First-principles data

Formula & Symmetry & System & experiment & Functional & Remark & Result \\
\hline
monoclinic TiNbI8 & C2 & - & - & PBE+D3(BJ) & - & average Nb-site bond length (6 nearest neighbors) 2.791 Å \\
ordered Hf$_{0.5}$Zr$_{0.5}$SSe & P3m1, No. 156 & +2.4% biaxial strain in the (0001) plane, other dimensions held & - & DFT (LDA) & - & hole effective mass (harmonic mean over directions) 0.526 m_0; strain energy per atom 12.88 meV per atom; average in-plane stress (σ$_{xx}$ + σ$_{yy}$)/2 (tensile > 0) 3.684 GPa \\
VHf$_{3}$CN$_{3}$ & Amm2, No. 38 & spins ferromagnetic & - & WC & - & density of states within about 0.4 eV of the Fermi energy 0.375 states/eV per atom; spin polarization ratio near the Fermi energy 9.33 %; largest local spin magnetic moment μ$_{spin}$ 0.806 Bohr magnetons \\
PbGeO$_{2}$ & Pnma, No. 62 & - & - & rev-vdW-DF2 & - & average volume per atom 17.1 Å³ per atom \\
PdPtSi$_{2}$ & Cc, No. 9 & +2% biaxial strain in the (010) plane & - & MACE-MPA-0 (machine-learned potential) & - & strain energy per atom 7.797 meV per atom; average in-plane stress (σ$_{xx}$ + σ$_{yy}$)/2 (tensile > 0) 4.064 GPa \\
Pb$_{4}$As$_{2}$S$_{5}$Te$_{2}$ & R-3m, No. 166 & - & - & hybrid DFT (HSE06) & - & calculated E$_{g}$ 0.58 eV \\
Co$_{4}$NbTi & F-43m, No. 216 & -0.75% biaxial strain in the (001) plane & - & DFT (LDA) & - & density of states within about 0.2 eV of the Fermi energy 1.584 states/eV per atom; largest local spin magnetic moment μ$_{spin}$ 0.000 Bohr magnetons \\
ordered Mg$_{0.5}$Zn$_{0.5}$O & P3m1, No. 156 & +2% uniaxial strain along [0001] & Mg0.5Zn0.5O (alloy, P63mc): band gap = 4.5 eV (film) & HSE06@PBE & - & calculated E$_{g}$ 3.34 eV \\
SnMo$_{3}$S$_{6}$Se$_{2}$ & P3m1, No. 156 & - & - & DFT (LDA) & doubtful: it includes the strain energy of another functional's geometry & ΔE$_{f}$ -0.71 eV atom⁻¹ \\
AlBNP & P-6m2 & -1.5% uniaxial strain along [11-20] & - & DFT (LDA) & doubtful: the gap is so narrow that the bands may be crossed or inverted & calculated lowest direct bandgap 0.410 eV \\
CuAgCl$_{2}$ & P3m1, No. 156 & +2.4% biaxial strain in the (0001) plane & - & GFN1-xTB (tight binding) & - & m$_{e}$* 0.70 m_0 \\
GaP & R-3m, No. 166 & - & GaP (cubic, F-43m): bulk modulus = 89 GPa & PET-OMat-S (machine-learned potential) & - & bulk modulus K 67 GPa \\
TiO$_{2}$ & P4$_{2}$/mnm, No. 136 & on the lattice of SnO2 & unstrained TiO2 (rutile, P42/mnm): smallest direct gap = 3.2 eV & GW (G₀W₀@PBE) & - & calculated lowest direct bandgap 2.699 eV \\
VTiO$_{4}$ & I-4m2, No. 119 & started as I-4m2 & - & HSE03 & - & largest local spin magnetic moment μ$_{spin}$ 0.891 Bohr magnetons \\
MoPbSr$_{2}$O$_{6}$ & Fm-3m, No. 225 & - & - & PET-OMat-S (machine-learned potential) & without LO-TO splitting & top zone-centre optical mode 740 1/cm \\
GaAl$_{2}$LaO$_{6}$ & R3, No. 146 & on the lattice of InAl2GaO6 & - & DFT (PBEsol) & without LO-TO splitting & top zone-centre optical mode 791 1/cm \\
SnTaS$_{2}$ & P6$_{3}$/mmc, No. 194 & - & - & DFT (PBEsol) & - & ΔE$_{f}$ -0.95 eV atom⁻¹ \\
orthorhombic RbVCrO6 & Imma & - & - & DFT (r2SCAN) & - & m$_{e}$* 0.50 m_0 \\
antifluorite Li$_{2}$Te & - & - & volume = 22.93 Å³/atom (diffraction) & WC & - & average volume per atom 22.5 Å³ per atom \\
Ti$_{3}$SrBa$_{2}$O$_{9}$ & Cmmm, No. 65 & -2.4% uniaxial strain along [010] & - & DFT (PBE) & - & a-axis lattice constant 5.674 Å; unit cell dimension b 16.52 Å; c-axis lattice parameter 4.021 Å; calculated density 5.726 g/cm3; average distance from each atom to its closest neighbor 2.132 Å; shortest Ba–neighbor distance in the first coordination shell 2.759 Å \\
ordered Cd$_{0.5}$Zn$_{0.5}$S$_{0.5}$Se$_{0.5}$ & R3m, No. 160 & +1% biaxial strain in the (0001) plane & - & DFT (PBEsol) & - & wavenumber of the lowest-lying optical phonon at the Brillouin zone centre (negative if imaginary) 46.09 1/cm \\
GaTaCl8 & P2 & - & - & DFT (PBE) & doubtful & hole effective mass (harmonic mean over directions) 4.024 m_0 \\
pyrargyrite Ag$_{3}$SbS$_{3}$ & - & at 0.5 GPa & Ag3SbS3 (pyrargyrite, R3c) at ambient pressure: refractive index = 3.1 (at 589 nm) & DFT (PBE) & - & wavenumber of the lowest-lying optical phonon at the Brillouin zone centre (negative if imaginary) 15.76 1/cm; average electronic part of the relative permittivity 9.011; isotropically averaged refractive index n(λ → ∞) 3.002 \\
RhAgCu4 & Cm & - & - & PET-OMat-S (machine-learned potential) & - & bulk modulus K 145 GPa \\